Crystal	Space group	System	Functional	Remark	Result	measured
aluminium antimonide	-	-	PET-MAD-S 1.6 (machine-learned potential)	-	bulk modulus 51 GPa	bulk modulus 58 GPa (zincblende)
C1b MnPtSn	-	-	PBE	-	density of states within about 0.2 eV of the Fermi level 0.653 states/eV per atom; mean Fermi velocity 5.177 10⁵ m/s; spin polarisation near the Fermi level -25.55 %; largest spin moment on one atom 3.791 μB; Drude plasma energy (mean over directions) 5.560 eV; resistivity times mean free path, ρλ (mean over directions) 10.76 10⁻¹⁶ Ω m²	ordered moment 3.52 μB (cubic half-Heusler, for Mn, 2 K, powder neutron diffraction)
LaBiTi2O6	No. 123	-	SevenNet-l3i5 (machine-learned potential)	-	elastic constant C44 19.11 GPa; Poisson's ratio (Hill average) 0.376; longitudinal speed of sound in a polycrystal 5.451 km/s; transverse speed of sound in a polycrystal 2.427 km/s; elastic Debye temperature 352.2 K	-
HfPt2CoSi4	No. 6	-	PET-OMat-S (machine-learned potential)	-	lowest optical phonon at the zone centre (negative if imaginary) 64.79 cm⁻¹	-
MnCo2	No. 227	-	LDA	-	density of states within about 0.2 eV of the Fermi level 1.596 states/eV per atom; spin polarisation near the Fermi level 2.23 %; largest spin moment on one atom 3.110 μB	-
AlB3N4	No. 6	+2% axial strain along [100] at fixed cross-section	PBEsol	-	calculated smallest direct gap 3.557 eV	-
cadmium(II) telluride	-	+1% axial strain along [111] at fixed cross-section	PBEsol	without LO-TO splitting	top optical phonon 139 cm-1	unstrained CdTe (F-43m): highest zone-centre phonon 141 cm⁻¹ (Raman scattering)
tungsten(VI) sulfide	No. 191	2 GPa	PBE	-	density of states within about 0.4 eV of the Fermi level 0.538 states/eV per atom	-
SnSi2O6	No. 5	-	PBEsol	-	volume 14.1 Å³/atom	-
B4NPAs2	P-42m	-	PET-OMat-S (machine-learned potential)	-	bulk modulus 164 GPa	-
Hf3Co3GeSi2	P-6	-	r²SCAN	-	density of states within about 0.2 eV of the Fermi level 0.615 states/eV per atom	-
Sr2ZrTiO6	No. 99	-	optB86b-vdW	-	calculated smallest direct gap 2.269 eV	-
TaNbWC3	P3m1	-1% biaxial strain in the (0001) plane	optB86b-vdW	-	calculated band gap 0.00 eV	-
TiVO4	No. 14	(001) in-plane biaxial strain of -1.5%	LDA	-	net moment 0.17 μB/atom	-
ordered Si0.5Ge0.25Sn0.25	No. 156	-	PET-MAD-S 1.6 (machine-learned potential)	-	lowest optical phonon at the zone centre (negative if imaginary) 76.01 cm⁻¹	-
RuSe2	Pnnm	-	PBE	-	bulk modulus 128 GPa	-
Cs2Ba2Cl3Br3	No. 25	-	PBEsol	-	calculated band gap 4.20 eV	-
Ga3AlPAs3	No. 8	(010) in-plane biaxial strain of +2.4%	GFN1-xTB (tight binding)	-	energy relative to the unstrained cell 9.168 meV/atom; mean in-plane stress, positive in tension 2.665 GPa	-
TiZr2NbSi4	Pmmm	-2.4% biaxial strain in the (001) plane	PBE	-	calculated band gap 0.00 eV	-
TiSnSe4	-	two-dimensional (2D) nanosheet, strained +3.2% along both in-plane axes	r2SCAN+SOC	-	work function 6.12 eV	-
Ge2Ta2O7	No. 227	-	MACE-MPA-0 (machine-learned potential)	-	shear modulus (Hill average) 79.64 GPa; Young's modulus (Hill average) 202.4 GPa; elastic constant C11 237.5 GPa; elastic constant C12 102.0 GPa; elastic constant C44 88.76 GPa; Poisson's ratio (Hill average) 0.271	-
La4HfZr2O12	R-3	-	PBEsol	-	lattice constant a 5.792 Å; lattice constant c 26.35 Å; density 7.213 g/cm³; mean distance to the nearest neighbour 2.131 Å; shortest distance from O to its first shell of neighbours 2.044 Å; longest distance from O to its first shell of neighbours 2.423 Å	-
Sc2Ge2Te5	No. 156	ordered P3m1 structure with 36% unlike-atom pairs	LDA	-	density of states within about 0.4 eV of the Fermi level 0.249 states/eV per atom	-
InLiO	No. 123	-	SevenNet-l3i5 (machine-learned potential)	-	volume 13.5 Å³/atom	-
Zn3STe2	No. 21	(001) in-plane biaxial strain of -1.2%	HSE06@PBE	-	calculated smallest direct gap 2.002 eV	-
GeIn2S2Te2	No. 119	-	PBE	-	density of states within about 0.2 eV of the Fermi level 0.282 states/eV per atom	-
BeSc2P2S	P-6m2	-	PET-MAD-S 1.6+D3(BJ) (machine-learned potential)	-	volume 21.0 Å³/atom	-
ZrTi3Si3Ge	No. 6	(001) in-plane biaxial strain of -4.5%	PBEsol	-	volume 14.8 Å³/atom	-
Ca2SnTeO6	No. 12	-	PBE	-	energy of formation -1.98 eV/atom	-
PtCu3	Pm-3m	-	rev-vdW-DF2	-	elastic constant C44 85.18 GPa; Poisson's ratio (Hill average) 0.352; longitudinal speed of sound in a polycrystal 4.464 km/s; transverse speed of sound in a polycrystal 2.131 km/s; elastic Debye temperature 304.0 K	-
Ag2ZnPbS4	No. 121	-	r²SCAN	doubtful	density of states within about 0.2 eV of the Fermi level 0.184 states/eV per atom	-
spinel zinc indate	-	-1% [110] uniaxial strain	PET-OMAD-S (machine-learned potential)	-	energy relative to the unstrained cell 0.569 meV/atom; uniaxial stress, positive in tension -1.499 GPa	-